Computed values

ordered PbSe0.375Te0.625 [Pmm2, No. 25], neutral vacancy on the selenium sublattice (site 3 of 3), 32-atom cell, from the pure elements / GGA-PBEsol / defect formation energy 2.2 eV
Ga5In3Se6S2 [P3m1, No. 156] / GW (G0W0@r²SCAN) / calculated largest E_g near the Fermi energy 1.601 eV / calculated E_gap (HOMO-LUMO) 1.601 eV
GaPtSr [P-6m2, No. 187], neutral carbon interstitial, 24-atom cell / HSE06 / density of states N(E) averaged over approximately E_F ± 0.4 eV 0.454 states/eV per atom
IrSrGe2 [C2/c, No. 15] / r²SCAN / density of states N(E) averaged over approximately E_F ± 0.4 eV 0.442 states/eV per atom
Sn4AuSb3 [Pmn21, No. 31], neutral gold antisite on the tin site (site 1 of 3), 32-atom cell / GGA-PBEsol / density of states N(E) averaged over approximately E_F ± 0.4 eV 0.254 states/eV per atom
MoLa3O6 [R-3, No. 148] / r²SCAN (remark: not the ground state) / maximum atom-resolved spin moment 2.014 Bohr magnetons
ZrRhPdAl [I-4m2], (100) surface, 4.1 Å film / SCAN+rVV10 (remark: doubtful: it includes the strain energy of another functional's geometry) / E_surf 1.9 J/m2
Cs2Ge3Te5 [C2/m], (010) surface, 6.5 Å film / AM05 / E_vac − E_F 3.8 eV
VUC2 [Pnma, No. 62] / GGA-PBEsol / a 5.517 Å / lattice parameter b 3.139 Å / c-axis length 10.69 Å / mass density 11.23 g/cm^3 / nearest-neighbor distance averaged over all atoms 2.134 Å / minimum interatomic distance 2.042 Å [lab value: a = 5.523, b = 3.25, c = 10.714 Å (on the paper's own axes)]
CoZrGe (001) [Pnma, No. 62], 10.7 Å film / GGA-PBEsol / E_vac − E_F 3.6 eV
BaCu3O4 [Cmmm], Mg substituting for Cu (site 1 of 2), 1 in 12 / GGA-PBEsol / density of states N(E) averaged over approximately E_F ± 0.4 eV 0.291 states/eV per atom / spin polarisation near the Fermi level 5.85 % / cell spin magnetic moment 3.477 Bohr magnetons / maximum atom-resolved spin moment 0.399 Bohr magnetons
YNbN2 [Pnma], (100) surface, 14.0 Å film / vdW-DF3-opt2 / density of states N(E) averaged over approximately E_F ± 0.2 eV 0.352 states/eV per atom
rocksalt neptunium monoantimonide / GGA-PBEsol / a 6.118 Å / mass density 10.41 g/cm^3 / nearest-neighbor distance averaged over all atoms 3.059 Å / minimum interatomic distance 3.059 Å [lab value: a = 6.248 Å (NaCl type)]
NbWS2Se2 [Cm] / HSE06+D3(BJ) / density of states N(E) averaged over approximately E_F ± 0.4 eV 0.294 states/eV per atom
aluminum(III) oxide (100) [Cmc21, No. 36], 19.4 Å film / SCAN+rVV10 (remark: doubtful: it includes the strain energy of another functional's geometry) / E_surf 2.1 J/m2 [lab value: Al2O3 (phase not stated): mean surface energy = 0.905 J/m² (polycrystal)]
antifluorite Li2S [Fm-3m], (110) surface, 12.0 Å film / GGA-PBEsol / ionization potential 5.4 eV
ordered InAs0.875Sb0.125 [R3, No. 146], neutral vacancy on the indium sublattice (site 4 of 4), 32-atom cell / HSE06 / calculated E_gap (HOMO-LUMO) 0.000 eV
CaMg2PBi (11-20) [P3m1, No. 156], 8.9 Å film / HSE06 / electron affinity (EA) 3.1 eV
Co2IrHf2 [P4/mbm, No. 127] / PET-OMat-S (machine-learned potential) / wavenumber of the lowest-lying optical phonon at the Brillouin zone centre (negative if imaginary) 57.05 cm^-1
RhZrMg2 [F-43m, No. 216], substitutional cadmium on the magnesium site (next to 4 Mg and 4 Zr), 1 in 16 / HSE06 / substitution energy -0.3 eV
Zr8N3O2 (110) [C2/m, No. 12], 11.0 Å film / r²SCAN+D3(BJ)-ATM / E_vac − E_F 3.0 eV
rhombohedral BaBiO3 [R-3], Y substituting for Ba, 1 in 6 / PET-OMat-S (machine-learned potential) / substitution energy -1.8 eV
Ni3Fe3Mn [R3m, No. 160] / GGA-PBEsol (remark: doubtful) / density of states N(E) averaged over approximately E_F ± 0.4 eV 1.406 states/eV per atom / spin polarisation near the Fermi level -21.51 % / maximum atom-resolved spin moment 2.106 Bohr magnetons
1T-hafnium(IV) telluride [P-3m1, No. 164], substitutional magnesium on the hafnium site, 1 in 9 / r²SCAN+rVV10 / a 3.977 Å / c-axis length 6.705 Å / avg. dopant–NN distance (6 neighbors) 2.928 Å / ΔV_atom/V_atom -0.653 %
Ti2ZrHfN4 [P4/mmm, No. 123], substitutional molybdenum on the titanium site, 1 in 8 / MS2 / density of states N(E) averaged over approximately E_F ± 0.4 eV 0.442 states/eV per atom
Rh6Mg5Si (010) [Cmmm, No. 65], 12.9 Å film / GGA-PBEsol / E_vac − E_F 4.1 eV
ordered Ge0.4Si0.6 [I-4m2, No. 119], neutral vacancy on the silicon sublattice (site 3 of 3), 30-atom cell, Ge-rich / r²SCAN / defect formation energy 3.5 eV
Au4RhSc5 [P4/mmm, No. 123] / r²SCAN / a 3.331 Å / c-axis length 16.96 Å
ZnCu3 [P63/mmc, No. 194], substitutional nickel on the zinc site, 1 in 6 / BEEF-vdW (remark: doubtful) / density of states N(E) averaged over approximately E_F ± 0.4 eV 0.317 states/eV per atom
IrRhAl2 [Fm-3m], (110) surface, 4.2 Å film / HSE06 / density of states N(E) averaged over approximately E_F ± 0.2 eV 0.443 states/eV per atom
Sc3RhCo2 [P4/mmm], (101) surface, 8.9 Å film / PBEsol+DMFT / largest long-lived d-shell local moment in the paramagnetic state 0.442 Bohr magnetons / max. d-shell μ_inst 1.435 Bohr magnetons / quasiparticle mass enhancement 1.431
Ni6PdV [P4/mmm, No. 123] / GGA-PBEsol / density of states N(E) averaged over approximately E_F ± 0.4 eV 1.392 states/eV per atom / spin polarisation near the Fermi level -1.24 % / maximum atom-resolved spin moment 0.016 Bohr magnetons